First-principles data

DFT-HSE06 predicts that AuScO2 (R-3m) has a calculated energy gap of 2.91 eV.

HSEsol gives Cu2HgHfTe4 (P31) a heat of formation of -0.50 eV/atom.

DFT-r2SCAN predicts that Li2AlRhO4 (C2/m) has a magnetization M of 0.00 μB per atom.

r2SCAN+rVV10 predicts that Mn2O3 (Iba2) has a volume of 10.3 Å^3/atom. Experimentally, Mn2O3 (Ia-3) has a volume of 10.45 Å³/atom (diffraction).

r2SCAN+rVV10 gives Cs2Hg3I8 (Cm) a volume of 44.6 Å^3/atom. Experiment gives it a volume of 45.23 Å³/atom (294 K, diffraction).

DFT-HSE06 gives KZn3InO5 (R3m) a calculated smallest valence-to-conduction band separation at the same k-point of 2.85 eV.

DFT-PBE gives TlSrI3 (R3c) a volume of 49.3 Å^3/atom.

DFT-r2SCAN predicts that LiCaSb (P-62m) has a calculated smallest valence-to-conduction band separation at the same k-point of 1.30 eV.

DFT-PBE gives Rb3TaSe4 (R3c) a heat of formation of -1.14 eV/atom.

DFT-r2SCAN predicts that lithium fluoride (LiF) (P63/mmc) has a compression modulus of 77 GPa. As measured, LiF (NaCl structure, Fm-3m) has a bulk modulus of 67.1 GPa (298 K, adiabatic).

DFT-HSE06 predicts that Ba2HfF8 (Pnma) has a volume of 15.1 Å^3/atom.

DFT-r2SCAN gives RhSbO4 (Cmmm) (without spin polarization) a heat of formation of -1.27 eV/atom.